r2SCAN gives rock-salt TiN (Fm3̄m, No. 225) (+0.5% [001] uniaxial strain) a lowest optical phonon at the zone centre (negative if imaginary) of 505.3 cm⁻¹.

PBEsol predicts that BAlAs₂ (P3m1, No. 156) has a volume of 18.1 Å³ per atom.

PBE+D3(BJ) predicts that cubic AlN (F4̄3m, No. 216) (remark: doubtful) has a hole mass (harmonic mean over directions) of 0.664 m_e.

LDA gives Sr₃MgPtO₆ (R3̄c, No. 167) (-1.6% [11̄00] uniaxial strain) (remark: doubtful) an electron effective mass of 3.18 electron masses.

LDA gives Cd3F2Br2Cl2 (Fmmm) (-0.5% uniaxial strain along [001]) an energy relative to the unstrained cell of 0.126 meV/atom and a uniaxial stress, positive in tension of -0.316 GPa.

LAK predicts that K₄Cl₃Br (Pmmm, No. 47) (-2.4% (010) biaxial strain) has a calculated band gap of 5.83 eV.

In experiments on unstrained ZnO (P63mc), the volume is 11.90 Å³/atom (298 K, diffraction). BLYP predicts that wurtzite ZnO (P6₃mc, No. 186) (-3% (0001) biaxial strain) has a volume of 12.3 Å³ per atom.

r2SCAN predicts that Hf₄Al₂CN (P3̄m1, No. 164) (+1.5% (0001) biaxial strain) has a density of states within about 0.2 eV of the Fermi level of 0.327 states/eV per atom.